- GaRu3C in Pm-3m: optB86b-vdW volume per atom 13 Å³ per atom
- Al₆TeSe₂S₃ in Cm: PBE+D3(BJ) volume per atom 24 Å³ per atom
- GeTiO3 in P4mm: revPBE+U volume per atom 14 Å³ per atom
- ordered W₀.₂₅Mo₀.₇₅ in C2/m, R3̄m ordering: PET-OMat-S (machine-learned potential) volume per atom 16 Å³ per atom
- NbS in P6̄m2: PET-OMat-S (machine-learned potential) volume per atom 16 Å³ per atom [experiment: volume 15.55 Å³/atom (diffraction)]
- GeTa₄C₄Sn in P3m1: MACE-MPA-0 (machine-learned potential) volume per atom 16 Å³ per atom
- AgZn in R-3m: PBE+D3(BJ) volume per atom 15 Å³ per atom [experiment: AgZn (Pm-3m): volume 15.72 Å³/atom (diffraction)]
- Fe₂Co₂N in P4/mmm, external pressure of 2.5 GPa: SevenNet-l3i5 (machine-learned potential) volume per atom 10 Å³ per atom
- ordered Hf₀.₈Zr₀.₂N in R3̄m, external pressure of 10 GPa: DFT (PBEsol) volume per atom 11 Å³ per atom
- IrCo2 in I4/mcm: PET-OMat-S (machine-learned potential) volume per atom 14 Å³ per atom
- TiAl₃N₄ in Pm: DFT (PBE) volume per atom 11 Å³ per atom
- B20 MnSi in P213: DFT (PBE) volume per atom 12 Å³ per atom [experiment: volume 11.82 Å³/atom (diffraction)]